Q: What does DFT (r2SCAN) give for ordered In0.5Al0.5P0.5As0.5 in Pm (+3% [010] uniaxial strain)?
A: The a is 7.010 Å, the b-axis lattice constant is 4.208 Å, the length of lattice vector c is 9.972 Å, the ρ_calc is 4.195 g/cm³, the avg. NN distance rNN is 2.461 Å and the shortest P–neighbor distance in the first coordination shell is 2.373 Å.

Task: estimate the DFT (r2SCAN) result for lithium fluoride (LiF) (at a pressure of 20 GPa).
Answer: cell volume per atom 6.6 Å³ per atom
When LiF (Fm-3m) at ambient pressure is measured, the volume is 8.17 Å³/atom (diffraction).